Calculated properties

[vdW-DF-C09] monoclinic Ag8In2Mg (C2/m): density of states within about 0.4 eV of the Fermi energy = 0.276 states/eV per atom
[HSE06] trigonal MgNi2Si2Y (P-3m1), (11-20) facet, d_slab = 6.0 Å (remark: doubtful: it includes the strain energy of another functional's geometry): surface energy σ = 1.58 J/m^2
[HSE06] trigonal GeSiSn2Te6 (P31m) (remark: doubtful: it includes the strain energy of another functional's geometry): E_f = -0.16 eV per atom
[r2SCAN] trigonal AsPdY (P31m), neutral arsenic vacancy (next to 3 Pd and 6 Y), 27-site supercell: average outward relaxation of the first-neighbor shell around the defect = 0.004 Å, displacement d_max of the most displaced host atom = 0.108 Å
[PBEsol] tetragonal AlTaTiW (P4mm): E_f = -0.22 eV per atom
[HSE06] cubic AsNiZn (F-43m), aluminum-on-zinc substitution, 1 out of 8: density of states within about 0.4 eV of the Fermi energy = 0.318 states/eV per atom
[HSE06] monoclinic Hg2S4SeZn3 (Cm), antimony-on-sulfur substitution (site 3 of 4), 1 out of 20: calculated largest E_g near the Fermi energy = 0.986 eV, calculated energy of the lowest unoccupied state relative to the highest occupied state = 0.000 eV
[r²SCAN+SOC] Pt4CuAl3 (Fmmm): density of states within about 0.2 eV of the Fermi energy = 0.202 states/eV per atom
[PBEsol] rocksalt cerium monoantimonide, (001) facet, d_slab = 15.7 Å (remark: doubtful): surface energy σ = 0.70 J/m^2
[SevenNet-0 (machine-learned potential)] Fe8Co (I4/mmm), (100) surface, 8.4 Å film: surface energy σ = 1.93 J/m^2
[PBEsol] CrRh2Sb (I4/mmm), Mn substituting for Cr, 1 in 8: density of states within about 0.4 eV of the Fermi energy = 0.607 states/eV per atom, spin polarization around the Fermi energy = -5.48 %, net μ_spin per cell = 0.970 μB, largest single-site spin moment (m_max) = 3.733 μB
[HSE06] Ag2CdSnTe4 (I-42m), I substituting for Te, 1 in 16: calculated largest E_g near the Fermi energy = 0.394 eV, calculated energy of the lowest unoccupied state relative to the highest occupied state = 0.000 eV
[WC] orthorhombic AuLa2 (Pnma), (001) facet, d_slab = 18.8 Å: electron work function = 1.55 eV
[r²SCAN+rVV10] orthorhombic Ni2TaTe2 (Pnma): mean atomic volume = 19.8 Å³/atom; vs observed: volume = 19.68 Å³/atom (diffraction)
[vdW-DF2] cubic AlIrMgRh (F-43m), (110) facet, d_slab = 6.4 Å (remark: doubtful): density of states within about 0.2 eV of the Fermi energy = 0.741 states/eV per atom
[HSE06] CdHgZnSe3 (Cm), (010) surface, 10.5 Å film: mean nearest-neighbour (NN) spacing = 2.504 Å, separation of the film's two opposite outermost atomic planes = 8.949 Å, shortest interatomic distance = 2.396 Å
[r2SCAN] Au2AgZn4 (R-3m), (10-11) surface, 11.1 Å film: surface energy σ = 1.08 J/m^2
[r2SCAN] tetragonal Fe2PdTi3 (P4/mmm), (110) facet, d_slab = 8.1 Å: mean nearest-neighbour (NN) spacing = 2.476 Å, separation of the film's two opposite outermost atomic planes = 6.404 Å, shortest interatomic distance = 2.322 Å
[HSE06] tetragonal MoNb (P4/nmm): calculated energy gap = 0.00 eV
[HISS] cubic nickel(II) aluminate (Fd-3m), arsenic-on-aluminum substitution, with 6.25% arsenic: net μ_spin per cell = 16 μB, largest single-site spin moment (m_max) = 1.748 μB
[HSEsol] tetragonal Pd3Ti (I4/mmm), neutral palladium vacancy (site 1 of 2), 32-site supercell: density of states within about 0.4 eV of the Fermi energy = 0.373 states/eV per atom
[r2SCAN] monoclinic As2Nb5P4Ta (Cm): cell length a = 12.03 Å, b lattice parameter = 3.375 Å, cell parameter along the c axis = 10.14 Å
[r2SCAN] MgPSe3, silicon-on-phosphorus substitution in a sheet, with 12.5% silicon: largest single-site spin moment (m_max) = 0.076 μB
[r2SCAN] hexagonal CuPt2 (P63/mmc): density of states within about 0.2 eV of the Fermi energy = 0.848 states/eV per atom